Calculated properties

compound	space group	theory	remark	result	lab value
cubic OsBe2B2	Pa-3, No. 205	PBE	-	density 8.61 g/cc; ΔE vs. competing phases 479 meV per atom; cohesive energy 5.40 eV per atom; electronic DOS g(E_F) 0.54 per eV per atom	-
β-magnesium silicide	-	PBE	-	volume per atom 21.5 Å3/atom	volume 21.34 Å³/atom (diffraction)
hexagonal Li2Rh2Be15	P-6m2, No. 187	PBE	-	magnetization M 0.00 Bohr magnetons per atom	-
hexagonal YbZnSi	P63/mmc, No. 194	r²SCAN	-	volume per atom 19.4 Å3/atom	-
KCu3Si4O12	C2/m	r²SCAN	the magnetic order is undecided	magnetization M 0.20 Bohr magnetons per atom	-
monoclinic Li2VO2F (lithium vanadium oxyfluoride)	C2/m, No. 12	r2SCAN+U	-	magnetization M 0.00 Bohr magnetons per atom	-
NaH2BS3O12	C2	r2SCAN+rVV10	-	E_form -1.56 eV per atom	-
Tl2UO4	Pbam	r²SCAN	-	magnetization M 0.00 Bohr magnetons per atom	-